Simulation summary

With BEEF-vdW, we obtain for ScIn2SiS2 in C2/c an electronic DOS in a window of about ±0.4 eV centered on the Fermi energy of 0.219 states/eV per atom.
With SevenNet-l3i5 (machine-learned potential), we obtain for HfAgSi2 in P4/nmm a lowest ω_opt(Γ) (< 0 if imaginary) of 42.19 cm⁻¹.
Calculations on Pb4CuSe2Te3 in I4mm with DFT-PBEsol yield a mean atomic volume of 28.6 A^3/atom.
Calculations on Ti3Ru in Fm-3m (at p = 2.5 GPa) with PET-OMat-S (machine-learned potential) yield a mean atomic volume of 15.4 A^3/atom.
Calculations on W3MoSi2 in Fmm2 (uniaxial strain ε = -1% along [100]) with DFT-r2SCAN yield a calculated energy gap of 0.00 eV.
With DFT-r2SCAN, we obtain for TiCo4Ni in F-43m (remark: doubtful) an enthalpy of formation of -0.11 eV per atom.
With DFT-HSE06, we obtain for Al4As3N in Pm-3m a calculated energy gap of 0.00 eV.
Calculations on Ga4NAs2P in R3m with DFT-PBEsol yield a mean atomic volume of 19.1 A^3/atom.
With DFT-r2SCAN, we obtain for MgZnSiO4 in Cm an average distance from the Si site to its 6 nearest neighbors of 1.830 Å.
Calculations on Mn3WO6 in R-3 (-1.5% uniaxial strain along [11-20]) with DFT-r2SCAN (remark: not the ground state; doubtful) yield a directionally averaged hole effective mass (harmonic mean) of 2.227 mₑ.
With DFT-HSE06, we obtain for ScInGe in Cmcm a bulk modulus of 75 GPa.
Calculations on wolframite-type indium vanadate in P2/c (under biaxial strain of +2% in the (100) plane) with CHGNet 0.3.0 (machine-learned potential) yield a mean atomic volume of 11.8 A^3/atom. Experiment gives unstrained InVO4 (Cmcm) a volume of 13.53 Å³/atom (diffraction).